Computed values

| Formula | Space group | System | Theory | Remark | Result | expt. |
|---|---|---|---|---|---|---|
| TiSnPb2O6 | P4/mmm | - | PBEsol+U | - | calculated energy gap 2.32 eV | - |
| In3GaSb4 | P3m1 | +4.5% biaxial strain in the (0001) plane | PBEsol | - | strain component in the direction normal to (0001) -2.116 % | - |
| GaMg6LiO8 | P4/mmm | -1% uniaxial strain parallel to [110] | vdW-DF-cx | - | hole effective mass (harmonic mean over directions) 1.387 m0 | - |
| MoTaC2 | P4/mmm | - | PBE | - | bulk modulus B_0 328 GPa | - |
| HfGeSi4Sb8 | I-4 | - | MACE-MPA-0 (machine-learned potential) | without LO-TO splitting | highest-frequency Γ mode without LO–TO splitting 306 cm^-1 | - |
| TiW4 | R-3m | - | PET-OMAD-S (machine-learned potential) | - | C44 92.75 GPa; polycrystalline Poisson's ratio ν (Hill average) 0.335; isotropic aggregate V_P 4.735 km s⁻¹; polycrystalline transverse sound velocity 2.360 km s⁻¹; elastic Debye temperature θ_D 315.5 K | - |
| alpha-quartz silicon(IV) oxide | - | - | PBEsol | - | cell volume per atom 12.9 A^3/atom | volume 12.57 Å³/atom (diffraction) |
| La2BeP2Te | P-6m2 | - | PET-OMat-S (machine-learned potential) | - | cell volume per atom 32.1 A^3/atom | - |
| ordered Ge0.5625Si0.4375 | Pm | biaxial ε_∥ = +2.4%, (100) plane | Tersoff (force field) | - | strain-induced change in total energy 13.54 meV per atom; average in-plane stress (σ_xx + σ_yy)/2 (tensile > 0) 4.071 GPa | - |
| potassium chloropalladite | P4/mmm | biaxial ε_∥ = +0.75%, (001) plane | rev-vdW-DF2 | - | lowest zone-center optical phonon frequency (negative if imaginary) 82.87 cm^-1 | - |
| WHfN2 | P-6m2 | biaxial ε_∥ = +1%, (10-10) plane | r2SCAN | - | cell volume per atom 11.1 A^3/atom | - |
| aluminium antimonide | Cmcm | +3% uniaxial strain parallel to [010] | PBEsol | - | lowest zone-center optical phonon frequency (negative if imaginary) 64.45 cm^-1 | - |
| Ti3NbSi8 | Cm | - | PBEsol | - | crystallographic density D_x 4.511 g/cm^3; average nearest-neighbor distance 2.492 angstrom; a-axis lattice constant 7.042 angstrom; lattice constant b 7.164 angstrom; unit cell dimension c 6.956 angstrom; β (conventional cell) 104.6 ° | - |
| monoclinic Y2O3 | C2/m | - | PBEsol | - | minimum distance from Y to any other atom 2.173 angstrom | - |
| ordered AlTe0.5Se0.5 | - | 2D slab | PBEsol | doubtful | conduction band minimum below the vacuum level 3.73 eV | - |
| La2MgGeO6 | P4/mmm | - | PW91 | - | calculated E_g (direct) 3.003 eV | - |